Benchmark for D022 TaPd3 (I4/mmm)

### Volume
| source | value | notes |
|---|---|---|
| optB86b-vdW | 15.21 Å³/atom | calculated |
| r2SCAN+D4 | 15.08 Å³/atom | calculated |
| r2SCAN-L | 15.49 Å³/atom | calculated |
| TM | 15.07 Å³/atom | calculated |
| PBE | 15.54 Å³/atom | calculated |
| HSE06 | 15.1 Å³/atom | calculated |
| LDA | 14.58 Å³/atom | calculated |
| PET-MAD (a learned potential that was trained on r2SCAN), at its own relaxed structure and not DFT's | 15.17 Å³/atom | calculated |
| r2SCAN | 15.18 Å³/atom | calculated |
| HSEsol | 14.73 Å³/atom | calculated |
| PBE+D3 | 15.03 Å³/atom | calculated |
| r2SCAN0 | 14.92 Å³/atom | calculated |
| revPBE+D3 | 14.79 Å³/atom | calculated |
| PBEsol | 14.93 Å³/atom | calculated |
| lab | 15.01 Å³/atom | diffraction |

### Lattice constant a
| source | value | notes |
|---|---|---|
| MS2 | 3.876 Å | calculated |
| PBEsol | 3.875 Å | calculated |
| r2SCAN0 | 3.872 Å | calculated |
| r2SCAN | 3.895 Å | calculated |
| OFR2 | 3.88 Å | calculated |
| B3LYP | 3.948 Å | calculated |
| optB88-vdW | 3.924 Å | calculated |
| rVV10 | 3.957 Å | calculated |
| PBE0 | 3.89 Å | calculated |
| r2SCANh | 3.887 Å | calculated |
| PBE | 3.926 Å | calculated |
| HSE06 | 3.883 Å | calculated |
| RPBE | 3.953 Å | calculated |
| LDA | 3.844 Å | calculated |
| lab | 3.88 Å | D022 |
| lab | 3.89 Å | TiAl3 type (DO22) |

### Lattice constant c
| source | value | notes |
|---|---|---|
| HSE06 | 7.986 Å | calculated |
| revPBE+D3 | 7.935 Å | calculated |
| r2SCAN+D3 | 7.967 Å | calculated |
| PBEsol | 7.956 Å | calculated |
| vdW-DF3-opt2 | 8.002 Å | calculated |
| SCAN | 7.949 Å | calculated |
| optB86b-vdW | 8.003 Å | calculated |
| LDA | 7.894 Å | calculated |
| PBE | 8.062 Å | calculated |
| rVV10 | 8.13 Å | calculated |
| PBE0 | 7.993 Å | calculated |
| rev-vdW-DF2 | 8.01 Å | calculated |
| BEEF-vdW | 8.111 Å | calculated |
| B3LYP | 8.108 Å | calculated |
| lab | 7.978 Å | diffraction |

### Formation energy
| source | value | notes |
|---|---|---|
| vdW-DF3-opt2 | -0.505 eV/atom | calculated |
| HSE06 | -0.625 eV/atom | calculated |
| rVV10 | -0.457 eV/atom | calculated |
| PBE | -0.479 eV/atom | calculated |
| RPBE | -0.462 eV/atom | calculated |
| vdW-DF-cx | -0.517 eV/atom | calculated |
| PET-OMat-S (machine-learned potential) | -0.482 eV/atom | calculated |
| LDA | -0.541 eV/atom | calculated |
| r2SCAN | -0.481 eV/atom | calculated |
| SevenNet-l3i5 (machine-learned potential) | -0.487 eV/atom | calculated |
| r2SCAN+D3 | -0.493 eV/atom | calculated |
| B3LYP | -0.539 eV/atom | calculated |
| PBE0 | -0.609 eV/atom | calculated |
| OFR2 | -0.5 eV/atom | calculated |
| lab | -144.4 kJ/mol, or -0.3742 eV/atom | formation enthalpy, direct synthesis calorimetry at 1473 K |